First-principles data

| formula | symmetry | system | experimental value | theory | remark | result |
|---|---|---|---|---|---|---|
| As21Te64Se15 glass | - | - | - | r2SCAN | - | ε(0) 20.178 |
| VZnSi2O6 | No. 15 | - | - | r²SCAN+SOC | - | magneto-crystalline anisotropy energy density K_MCA 0.038 MJ/m³; E_MAE 0.026 meV per magnetic atom |
| Fe8Ta3Ti | No. 160 | - | - | r²SCAN+SOC | - | orbital contribution to the Ti magnetic moment with spins oriented along the c axis -0.045 μB; Ti orbital moment for magnetization along the a axis -0.041 μB |
| RhCr3V4 | No. 123 | - | - | r2SCAN | - | stiffness constant D in the magnon dispersion E = Dq² 10000 meV Å²; exchange stiffness parameter 24 pJ/m |
| V3Ni2Ir3 | Immm | - | - | r²SCAN+SOC | - | magneto-crystalline anisotropy energy density K_MCA 0.011 MJ/m³; E_MAE 0.0024 meV per magnetic atom |
| silicon pyrophosphate | No. 176 | Si-site vanadium | - | r²SCAN with HSE06 band edges | - | (3-/2-) charge transition level below the CBM 0.31 eV |
| RhCr3As4 | No. 10 | - | - | r²SCAN+SOC | - | magneto-crystalline anisotropy energy density K_MCA 0.10 MJ/m³; E_MAE 0.028 meV per magnetic atom; magnetic anisotropy field HK 0.85 T; hardness parameter κ 1.18; theoretical (BH)_max 18 kJ/m³ |
| AuZr6C4 | No. 63 | - | - | r2SCAN | - | principal component of the electric field gradient at the gold site 27.3 ×10²¹ V/m²; EFG asymmetry (Au) 0.91; modulus of the gold nuclear quadrupole coupling e²Qq/h 361 MHz; highest nuclear quadrupole resonance frequency of gold 204 MHz |
| HgNa2Se2 | No. 139 | - | - | r²SCAN+rVV10 | - | principal component of the electric field gradient at the mercury site -72.3 ×10²¹ V/m²; EFG asymmetry (Hg) 0.00 |
| SnCuCe | No. 194 | - | - | r2SCAN | - | C_abs/V of a small sphere in water (400–700 nm) 18 μm²/μm³; C_abs/V of a small sphere in water (700–1350 nm) 4.8 μm²/μm³ |
| Co14NiGe | Amm2 | - | - | r²SCAN+SOC | - | magneto-crystalline anisotropy energy density K_MCA 0.10 MJ/m³; E_MAE 0.0074 meV per magnetic atom |
| RbMgZnF6 | Imma | - | - | r2SCAN | - | stiffness constant D in the magnon dispersion E = Dq² 402 meV Å²; exchange stiffness parameter 1.2 pJ/m |
| TaAmF7 | No. 11 | - | - | r²SCAN shifted to the HSE06 gap | - | ideal solar cell efficiency η (thickness L = 0.5 μm, direct absorption) 15.6 % |
| Pt9CoZr2 | No. 123 | - | - | r2SCAN | - | average Zr Bader charge 1.95 e; average Co Bader charge 0.78 e; average Pt Bader charge -0.52 e |
| Sr2Au | Pnnm | 197Au Mössbauer spectrum | - | r2SCAN | - | Au quadrupole splitting -0.38 mm/s; principal component of the electric field gradient at the gold site -3.58 ×10²¹ V/m²; EFG asymmetry (Au) 0.06 |
| BaCa(O2)2 | P-1 | holes | - | HSE06+SOC | - | highest power factor normalised by the relaxation time at 300 K 27 ×10¹⁰ W/(m K² s); highest power factor normalised by the relaxation time at 600 K 47 ×10¹⁰ W/(m K² s); highest power factor normalised by the relaxation time at 900 K 53 ×10¹⁰ W/(m K² s) |
| film of W(110) on AlPO4(10−12) | - | - | - | r²SCAN+rVV10 | this method failed a lab check: a work of adhesion's change between two substrates | work of separation 1.23 J m⁻²; effective work of adhesion min(W_sep, 2γ_metal) 1.23 J m⁻²; wetting angle 133 degrees |
| cubic GaN(111)A/4H SiC(0001)B heterointerface | - | - | - | r²SCAN+rVV10 with HSE06 band edges | - | VBO (GaN − SiC) -1.08 eV; CBO (GaN − SiC) -1.22 eV |
| Sr2Pd3AuAl4 | P-4m2 | - | - | r2SCAN | - | principal component of the electric field gradient at the gold site 17.3 ×10²¹ V/m²; EFG asymmetry (Au) 0.00 |
| IrCu2O6 | No. 58 | - | - | r2SCAN | - | principal component of the electric field gradient at the iridium site -14.3 ×10²¹ V/m²; EFG asymmetry (Ir) 0.19 |
| Ni2TaSe6 | No. 12 | - | - | r²SCAN+SOC | - | magneto-crystalline anisotropy energy density K_MCA 0.23 MJ/m³; E_MAE 0.13 meV per magnetic atom |
| film of Cd(0001) on rutile-structured TiO2(110) | - | - | - | r²SCAN+rVV10 | this method failed a lab check: a work of adhesion's change between two substrates | work of separation 0.59 J m⁻²; effective work of adhesion min(W_sep, 2γ_metal) 0.59 J m⁻²; wetting angle 73 degrees |
| K2Ce(PO4)2 | I41/amd | on the r2SCAN structure | K2Ce(PO4)2 (P21/c): band gap = 2.46 eV (optical absorption) | G0W0 from r²SCAN, plus r²SCAN's shift by spin-orbit coupling | - | calculated electronic band gap 3.6 eV |
| rhombohedral graphite (carbon) | No. 166 | 600 K | - | r²SCAN+rVV10 | - | median speed of heat-carrying phonons along the highest-κ direction 10 km s⁻¹; median lifetime of heat-carrying phonons along the direction of highest thermal conductivity 3.4 ps |